Calculated properties

Compound  Symmetry  System  Functional  Remark  Result  experimental value
α-AgF₂  #61  -  rev-vdW-DF2  -  cell volume per atom 14.0 A^3/atom  volume 13.80 Å³/atom (diffraction)
PdCoFeMn  #99  -  PBEsol  -  average DOS within approximately ±0.2 eV of the Fermi level 1.204 states/eV per atom; ⟨vF⟩ 2.059 10⁵ m/s; electron spin polarization in an energy window around EF 32.15 %; maximum local spin moment 2.718 μB; free-carrier plasma energy averaged over all directions 4.344 eV; basal-plane Drude plasma energy ħω_p 4.499 eV  -
α-PtO₂  #164  +3.6% (0001) biaxial strain, out-of-plane dimension fixed  PBE0@PBE  -  computed band gap 3.17 eV  PtO2 (P-3m1): band gap 1.3 eV (film, optical)
Cu₄SrCTe  #160  -  AM05  -  computed band gap 0.00 eV  -
BP  #166  -  SevenNet-0 (machine-learned potential)  -  cell volume per atom 11.8 A^3/atom  BP (F-43m): volume 11.77 Å³/atom (diffraction)
SnPb₅S₃Se₃  #8  -  PBEsol  -  heat of formation -0.52 eV atom⁻¹  -
Zn₅Se₂Te₃  #119  -  PBEsol  -  direction-averaged hole mass mh (harmonic mean) 0.189 m0  -
GaAlCdTe₄  #82  -  SevenNet-l3i5 (machine-learned potential)  -  cell volume per atom 33.9 A^3/atom  -
NbTiHfN₃  #164  P3̄m1 site ordering, fraction of unlike pairs = 0%  r2SCAN  -  heat of formation -1.70 eV atom⁻¹  -
K2Be2AsSb  P-6m2  -  PET-OMAD-S (machine-learned potential)  -  heat of formation -0.28 eV atom⁻¹  -
TiHfO₄  #4  ε_biax = +1.6% in the (001) plane  PBEsol  -  largest Hf–ligand distance in the first coordination shell 2.214 Å; perpendicular strain ε⊥ along the (001) normal -1.226 %  -
GeC₄  #160  -  PBE  -  computed band gap 0.76 eV  -
La3FeAl2O9  P4/mmm  -  PET-OMat-S (machine-learned potential)  -  elastic stiffness c44 124.1 GPa; Hill-averaged Poisson ratio 0.205; polycrystalline P-wave velocity 6.830 km s⁻¹; transverse acoustic velocity vT in polycrystalline form 4.160 km s⁻¹; Debye temperature from elastic wave velocities 611.0 K  -
Al₃Ga₅N₈  #8  Cm site ordering, fraction of unlike pairs = 50%  PBE  -  ρ_calc 4.960 g cm⁻³; mean nearest-neighbour (NN) spacing 1.923 Å; lattice parameter a 11.03 Å; b-axis length 6.366 Å; lattice constant c 5.166 Å; conventional-cell β 90.04 °  -
Bi₂SSe₂  -  2D sheet  PBEsol  -  heat of formation -0.37 eV atom⁻¹  -
InSe  #194  -  PBEsol+D3(BJ)  doubtful: it includes the strain energy of another functional's geometry  E − E(R3m) 11.19 meV/atom  -